Calculated properties

Er2ScNi2 [R-3]; DFT (r2SCAN); crystal density 8.18 g cm⁻³; formation energy with respect to competing phases 13 meV per atom; density of states at the Fermi level 0.92 per eV per atom
orthorhombic SmNiGe [Pnma]; DFT (r2SCAN); formation energy from the elements -0.78 eV/atom
tetragonal Rb6Ba3P4S16 [P-4]; r2SCAN+U ΔSCF, scaled to measurement; estimated lowest Eu²⁺ 4f→5d absorption energy 2.61 eV
tetragonal barium imide (110) surface [I4mm]; r2SCAN+rVV10; IP 2.05 eV
rhombohedral Y2Ni2I [R-3m]; r2SCAN+rVV10; formation energy from the elements -0.71 eV/atom
orthorhombic LaRhBi (210) surface [Pnma]; RPBE; DFT-RPBE adsorption energy E_ads of H -0.25 eV; E_ads of CH3 (RPBE) 0.78 eV; DFT-RPBE adsorption energy of atomic hydrogen minus that of CH3 -1.03 eV
tetragonal Th2SbO2 [I4/mmm]; DFT (r2SCAN); crystal density 9.90 g cm⁻³; formation energy with respect to competing phases 17 meV per atom; energy of cohesion 6.96 eV/atom; density of states at the Fermi level 0.07 per eV per atom
rhombohedral Cd2SbCl7 [R-3m]; r2SCAN+rVV10; crystal density 2.82 g cm⁻³; formation energy with respect to competing phases 76 meV per atom; energy of cohesion 2.69 eV/atom
monoclinic NiPdO4 [P2_1/c]; r2SCAN+rVV10; mean atomic volume 9.4 A^3/atom
CsLiLa2O4 [R3m]; the learned potential PET-MAD, at its own relaxed structure and not DFT's; equilibrium volume predicted by a machine-learned interatomic potential 18.33 A^3/atom; ML-potential energy of formation for structures optimised with the same potential -2.863 eV/atom; MLIP energy above competing phases (MLIP-relaxed structures) 95 meV per atom
BaFeO3 [R3m], neutral O vacancy, O-rich; r2SCAN+U; defect formation energy 0.91 eV
ZnTe:Li ([Li] = 10^15.8 cm⁻³, growth temperature 700 °C, anion share 0.3); VASP (PBEsol) (remark: in holes, at the solubility limit); log10 of the doping limit in cm⁻³ 19.35
danburite (CaSi2B2O8); DFT (r2SCAN); crystal density 2.99 g cm⁻³; formation energy with respect to competing phases -13 meV per atom; energy of cohesion 6.57 eV/atom [expt.: density 3 g/cm³ (danburite, 298 K, specific gravity)]
trigonal thallium(I) sulfide [P-3m1]; r2SCAN+rVV10; mean atomic volume 30.0 A^3/atom [expt.: volume 28.71 Å³/atom (diffraction)]
GaN: GaN with 2 Ga and 1 Mg added, in charge state +2, structure b66c9e; DFT (r2SCAN); energy change from the start 1.06 eV
SnSe:Na ([Na] = 10^18.83 cm⁻³, growth temperature 385 °C, anion share 1); VASP (PBEsol with hybrid band edges); common logarithm of the number of holes per cubic centimeter 18.87; log₁₀(compensating charge density/cm⁻³) 12.72; common logarithm of the solubility per cubic centimeter 19.74; supersaturation Δμ -0.247 eV
RaAuSb [P63/mmc], (10-10) surface; r2SCAN+rVV10; surface formation energy 0.76 J/m2
Ga in Si(001) at −1.5% strain under Br at Δμ = −0.55 eV; DFT (r2SCAN); surface energy per unit area 0.915 J/m2; chemical potential at which the surface clears -1.05 eV; mean value of the surface stress 0.0148 N/m; distance in Δμ to the closest phase boundary 0.48 eV
orthorhombic Ba3PtO [Cmcm]; r2SCAN+rVV10; mean atomic volume 28.8 A^3/atom
tetragonal RaPdZn (001) surface [P4/nmm]; DFT (r2SCAN); work function φ 2.04 eV
orthorhombic NaLiMoO4 [Pnma]; DFT (r2SCAN); crystal density 3.30 g cm⁻³; formation energy with respect to competing phases 60 meV per atom; energy of cohesion 5.03 eV/atom
B(CH3)2Cl precursor at a process temperature of 100 °C; PySCF (B3LYP, small basis); saddle-point energy on oxide 0.42 eV; energy change for the reaction on oxide -0.28 eV; log (base 10) of the selectivity factor for oxide -2.99
tetragonal KPd2TlAl [I4/mmm]; r2SCAN+rVV10; crystal density 7.16 g cm⁻³; energy of cohesion 3.68 eV/atom; density of states at the Fermi level 0.292 per eV per atom
MgSe on In2PAs at +0.5% strain, cation first; our DFT code (r2SCAN) (remark: positive if it keeps its carrier in the second material); valence-band discontinuity ΔEV 1.75 eV; conduction band edge discontinuity at the interface 0.943 eV